RbTlI2 in No. 166, Cd dopant on a Tl site, 1 in 7 / r2SCAN / total spin magnetic moment of the cell 1 μB / largest on-site spin moment 0.543 μB
Ca3UO6 in R-3, neutral U vacancy (site 1 of 2), 40-atom cell / PBEsol+U+D4 / total spin magnetic moment of the cell 6 μB / largest on-site spin moment 0.886 μB
Nb6Ag3Hg in No. 38 / r2SCAN / heat of formation 0.1 eV per atom
Mg2SeTe (110) surface in No. 122, 4.4 Å film / PBEsol / calculated lowest direct bandgap 2.994 eV
Cr8N (100) surface in No. 136, 8.2 Å film / HSE06 / calculated bandgap energy 0.0 eV
Ba5Al6 in No. 187, K dopant on a Ba site (5-fold site), 1 in 15 / r²SCAN+D3(BJ) / ΔE_sub 1.0 eV
AgAl3 (110) surface in No. 129, 10.2 Å film / HSE06 / density of electronic states g(E) within roughly 0.2 eV on either side of the Fermi level 0.386 states/eV per atom
MnGa2S2Se2 in No. 5 / r2SCAN / calculated maximum gap around the Fermi energy 1.810 eV / calculated HOMO-LUMO gap 1.810 eV
Ta5Cu in C2/m, (110) surface, 9.6 Å film / r2SCAN / nearest-neighbor distance averaged over all atoms 2.692 Å / distance between the top and bottom atomic planes of the slab 8.104 Å / minimum nearest-neighbour distance 2.631 Å
YSc2Te4, (001) film, about 13 Å thick (on the ordered crystal's own axes), with Se for the outermost Te / PBEsol / density of electronic states g(E) within roughly 0.2 eV on either side of the Fermi level 0.565 states/eV per atom
Pb2HgS3 (100) surface in No. 12, 6.0 Å film / HSE06 / CBM depth below vacuum 4.1 eV
Ca2AuBi in Fm-3m / LDA / calculated bandgap energy 0.0 eV
BaAgBiS3 (010) surface in No. 11, 8.2 Å film / r2SCAN / calculated lowest direct bandgap 1.848 eV
CuNbO3 in No. 148 / AM05 (remark: doubtful) / orientationally averaged effective hole mass (harmonic average) 4.472 m_0
Ti2Ni3 in No. 63 / PBEsol / density of electronic states g(E) within roughly 0.4 eV on either side of the Fermi level 0.801 states/eV per atom / polycrystalline shear modulus in the Voigt-Reuss-Hill approximation 56.77 GPa / Young's modulus (Voigt–Reuss–Hill average) 154.3 GPa / Poisson's ratio (Voigt–Reuss–Hill average) 0.359
Rh4Ni5 in I4/mmm, (100) surface, 15.5 Å film / HSE06 / calculated bandgap energy 0.0 eV
scheelite LuVO4, C dopant on an O site, 1 in 16 / EV93 / total spin magnetic moment of the cell 1.992 μB
FeAsO4 in No. 31, Ge dopant on a Fe site, 1 in 4 / PBEsol (remark: not the ground state) / lattice constant a 5.773 Å / b-axis lattice constant 4.890 Å / cell parameter along the c axis 4.695 Å / average nearest-neighbor distance at the 6-coordinate dopant site 1.936 Å / per-atom volume change ΔV/V0 -1.321 %
SrAgTeF (100) surface in No. 129, 4.3 Å film / HSE06 / surface energy 0.4 J/m²
MnAl (110) surface in No. 221, 18.5 Å film / HSE06 / density of electronic states g(E) within roughly 0.2 eV on either side of the Fermi level 0.308 states/eV per atom / spin polarization near EF -42.28 % / largest on-site spin moment 4.162 μB
CaMg4Au2 in P42/mnm, (001) surface, 6.7 Å film / vdW-DF-cx (remark: doubtful: it includes the strain energy of another functional's geometry) / surface energy 1.2 J/m²
Cs3Bi3S3TeSe2 in No. 8 / r²SCAN+rVV10 (remark: doubtful: it includes the strain energy of another functional's geometry) / CsBiSTe–CsBiSSe mixing energy (R3m endmembers as reference) 8.271 meV per atom
TiZn3, (0001) film, about 8 Å thick, with Pt for the outermost Zn / rev-vdW-DF2 / work function 5.0 eV
AlBN2 (11-20) surface in No. 160, 4.3 Å film / PBEsol / valence band maximum below the vacuum level 4.8 eV
Co2AlSi in No. 225 / r2SCAN / density of electronic states g(E) within roughly 0.4 eV on either side of the Fermi level 0.281 states/eV per atom / spin polarization near EF 53.84 % / largest on-site spin moment 0.736 μB
Ca5LaAg4Ga2 in Cmmm, close pair / SevenNet-l3i5 (machine-learned potential) / binding energy Eb of the defect pair (negative for attraction) 0.024 eV
LiAlP2S6 in No. 15 / HSE06+D3 / lattice constant a 6.747 Å / b-axis lattice constant 10.28 Å / cell parameter along the c axis 11.96 Å / density 2.316 g/cm³ / nearest-neighbor distance averaged over all atoms 2.114 Å / lattice angle β of the conventional cell 95.04 deg; vs experiment: a = 6.783, b = 10.365, c = 11.776 Å (on the paper's own axes)
CoAlGe in P4/nmm / PBEsol+DMFT / largest persistent d-electron local moment in the paramagnet 0.116 μB / instantaneous d-shell moment (maximum over sites) 1.316 μB / mass enhancement factor 1.220
Mg2Zn3SSe4 in Imm2, (010) surface, 8.1 Å film / GAM (remark: doubtful: it includes the strain energy of another functional's geometry) / surface energy 0.4 J/m²
Sr2Ag4ZnAl3 in No. 115, Ge dopant on an Al site (4-fold site), 1 in 12 / vdW-DF2 (remark: doubtful: it includes the strain energy of another functional's geometry) / ΔE_sub 0.2 eV
RhCo5Al6 in P4/mmm, Sn substituting for Al (site 1 of 3), 1 in 24 / r2SCAN (remark: doubtful: the cells may be in different spin or electronic states, so their differences needn't come from the stated change) / lattice constant a 2.892 Å / cell parameter along the c axis 17.02 Å / average nearest-neighbor distance at the 8-coordinate dopant site 2.530 Å / per-atom volume change ΔV/V0 2.235 %
MgSc2Zn in P4mm, (110) surface, 4.4 Å film / HSE06 (remark: doubtful: it includes the strain energy of another functional's geometry) / surface energy 1.0 J/m²